Ga14GeN16Zn (space group P-4m2, tetragonal) by HSEsol => computed band gap with spin-orbit coupling 1.81 eV, density 6.22 g/cm³
Ra6AgS5 (radium silver sulfide) (space group P21/m, monoclinic), (10-3) slab by r2SCAN+rVV10 => surface energy 0.47 J/m2
Rb2ClF·2H2O (space group Pmm2, orthorhombic) by r²SCAN => magnetic moment 0.00 μB/atom
Sc2Ti6TaN9 (scandium titanium tantalum nitride) (space group P-31m, trigonal), (11-22) slab by r²SCAN => work function 2.50 eV
PdInTe4 (palladium indium telluride) (space group Cmcm, orthorhombic) by r2SCAN+rVV10 => formation energy -0.21 eV/atom
chalcopyrite copper gallium disulfide (102) by r2SCAN+rVV10 => surface energy 0.77 J/m2
CNTaW (space group Pmm2, orthorhombic) by GGA-PBEsol => density 15.49 g/cm³, energy above competing phases 42 meV/atom, states at Fermi level 0.09 per eV per atom
IrSi2 (iridium silicide) (space group C2/m, monoclinic) by r²SCAN => mean surface energy of the equilibrium shape 1.10 J/m², share of the equilibrium shape on its main form of face 48 %, flatness of the equilibrium shape 1.05, elongation of the equilibrium shape 1.07, sphericity of the equilibrium shape 0.86, formation energy of a 5 nm particle -0.409 eV per atom
DyInS2 (dysprosium indium sulfide) (space group R-3m, rhombohedral), point defect H_i by r2SCAN+rVV10, against HSE06's band edges (remark: 4f levels left out) => defect's donor level, below the conduction-band bottom 1.09 eV, defect's acceptor level, above the valence-band top 0.42 eV, defect's deepest level, from the nearer band edge 0.42 eV
Al3Ge2LiNa6O12 (space group P2/m, monoclinic) by r²SCAN => shear modulus 93 GPa, Young's modulus 227 GPa
CuBS2 (space group P41212) by HSE => computed least direct gap 3.29 eV [experiment: CuBS2 (I-42d): band gap = 3.61 eV (powder, UV-Vis diffuse reflectance)]
ordered Cu2Te2.5Se0.5 (201) (space group Pmmn, orthorhombic) by r²SCAN => work function 5.11 eV
MnNi3 intermetallic (space group I4/mmm, tetragonal), (112) slab, slab: large by RPBE => adsorption energy of C by RPBE 2.34 eV, adsorption energy of O by RPBE -0.13 eV, adsorption energy of C less that of O by RPBE 2.47 eV
Ni2VPb intermetallic (space group Cmcm, orthorhombic) by r²SCAN => formation energy -0.05 eV/atom
Ti5AlGeSi8 (space group I41/a) by r²SCAN => computed band gap 0.00 eV
K2Ir2PtGe3 (potassium iridium platinum germanide) (space group Cmcm, orthorhombic) by r²SCAN => shear modulus 25 GPa, Young's modulus 64 GPa